Simulation summary

With SevenNet-l3i5+D3(BJ) (machine-learned potential), we obtain for rhombohedral tungsten disulfide an average volume per atom of 17.3 A^3/atom. Measurements on WS2 (R3m) find a volume of 17.74 Å³/atom (diffraction). Calculations on VNb2TaO8 (Cmm2) with SevenNet-0 (machine-learned potential) yield an average volume per atom of 12.1 A^3/atom. With PET-OMat-S (machine-learned potential), we obtain for WSiC2 (P6_3mc) (+1.5% biaxial strain parallel to (0001)) an average volume per atom of 12.0 A^3/atom. Calculations on Cd3Zn2O5 (I4/mmm) with MACE-MPA-0 (machine-learned potential) yield an average volume per atom of 12.4 A^3/atom. With r2SCAN, we obtain for NiAs-type nickel(II) sulfide (+1.2% biaxial strain parallel to (0001)) an average volume per atom of 13.3 A^3/atom. When unstrained NiS (P63/mmc) is measured, the volume is 13.71 Å³/atom (300 K, diffraction). Calculations on W3MoS3Se5 (Cm) with PET-OMAD-S+D3(BJ) (machine-learned potential) yield an average volume per atom of 17.9 A^3/atom. With PBEsol, we obtain for zinc blende hafnium carbide (remark: doubtful) an average volume per atom of 15.8 A^3/atom. With rev-vdW-DF2, we obtain for TaW (Cmmm) (-1.2% biaxial strain parallel to (001)) an average volume per atom of 16.6 A^3/atom. With vdW-DF-cx, we obtain for Ta3Zn (Pmm2) an average volume per atom of 17.0 A^3/atom. Calculations on 4H-silicon carbide (under an applied pressure of 5 GPa) with PBE yield an average volume per atom of 10.3 A^3/atom. In experiments on SiC (R3m) at ambient pressure, the volume is 10.34 Å³/atom (diffraction). Calculations on In4GaSb2As3 (R3m) with PBE yield an average volume per atom of 31.4 A^3/atom. Calculations on SnZnS2 (P4/mmm) with PBEsol yield an average volume per atom of 19.8 A^3/atom. With SevenNet-l3i5 (machine-learned potential), we obtain for WMoN (R3m) (at 1.5 GPa) an average volume per atom of 12.1 A^3/atom. Calculations on Hf3TiO8 (Cmmm) with PBE yield an average volume per atom of 10.6 A^3/atom. With PET-OMat-S+D3(BJ) (machine-learned potential), we obtain for Sc3InGa2N6 (P3m1) (-1.2% biaxial strain in the (0001) plane) an average volume per atom of 10.7 A^3/atom. With PBE, we obtain for MgZn2O3 (P3m1) (under an applied pressure of 16 GPa) an average volume per atom of 11.2 A^3/atom.